First-principles data

Within vdW-DF-cx, rhombohedral silver sulfide bromide (R3, no. 146) (in the unit cell of Ag3SI) is found to have a min. optical phonon freq. at Γ (imag. as negative) of 46.47 cm-1.

Within PBE+D3, KZnAs (F-43m) is found to have a theoretical band gap of 0.00 eV.

Within DFT (LDA), rhombohedral CoCu (R-3m, no. 166) (-1.5% [11-20] uniaxial strain) is found to have a total magnetic moment per atom of 0.77 μB per atom.

Ce2SnSiO8 (I-4m2) (+1% biaxial strain in the (110) plane) was studied in SevenNet-0 (machine-learned potential) (remark: without LO-TO splitting), where its highest-frequency Γ mode without LO–TO splitting equals 812 cm-1.

trigonal NbWSSe3 (P3m1, no. 156) ((0001) biaxial strain, ε = -1%) was studied in GFN1-xTB (tight binding), where its DOS within ~0.2 eV of EF equals 0.797 states/eV per atom, its E(ε) − E(0) equals 1.640 meV per atom and its average in-plane stress (tensile positive) equals -1.484 GPa.

Within WC, L12 Ag3In (remark: doubtful) is found to have a DOS within ~0.2 eV of EF of 0.298 states/eV per atom.

Within DFT-PBE, hexagonal WMoRu6 (P-6m2, no. 187) (in the unit cell of WMoCo6) is found to have a DOS within ~0.2 eV of EF of 0.775 states/eV per atom.

Within DFT (LDA), tetragonal TaRuCo2 (P4/mmm, no. 123) is found to have a ΔEf of -0.25 eV per atom.

Within rev-vdW-DF2, NiSnCl6 (R3) is found to have a cell volume per atom of 23.7 Å³/atom.

Within DFT (LDA), GaAlO3 (R3c) (+0.5% biaxial strain in the (0001) plane) is found to have a mh* (harmonic average over directions) of 1.512 m_0, an E(ε) − E(0) of 0.646 meV per atom and an average in-plane stress (tensile positive) of 2.689 GPa.

tetragonal Cd4SeTe3 (I-42m, no. 121) was studied in DFT-PBEsol, where its theoretical band gap equals 0.58 eV.

Within RPBE, monoclinic PtPd2NiGe4 (Pm, no. 6) ((001) biaxial strain, ε = -0.75%) is found to have a DOS within ~0.2 eV of EF of 0.339 states/eV per atom.

Within DFT-PBEsol, orthorhombic YBi2 (Cmce, no. 64) ([001]–[100] shear strain: +5.4%) is found to have a DOS within ~0.4 eV of EF of 0.441 states/eV per atom, an E(ε) − E(0) of 1.095 meV per atom and a shear stress σs of 0.130 GPa.

In the lab, Cu2TlS2 (I4/mmm) shows a volume of 19.09 Å³/atom (diffraction). Within DFT (r2SCAN), tetragonal Cu2TlS2 (I4/mmm, no. 139) is found to have a cell volume per atom of 19.2 Å³/atom.

Within DFT-PBEsol, monoclinic Ti2TaCo3 (Cm, no. 8) (-0.8% [001] uniaxial strain) is found to have a DOS within ~0.4 eV of EF of 0.991 states/eV per atom, an E(ε) − E(0) of 0.282 meV per atom and a stress along the uniaxial loading direction (positive for tension) of -0.815 GPa.

Experimentally, unstrained Ge (diamond, Fd-3m) has a highest zone-centre phonon of 300.7 cm⁻¹ (single crystal, 298 K, Raman scattering). 4H-Ge (P63/mmc) (+2.25% biaxial strain in the (0001) plane) was studied in Tersoff (force field) (remark: without LO-TO splitting), where its highest-frequency Γ mode without LO–TO splitting equals 322 cm-1.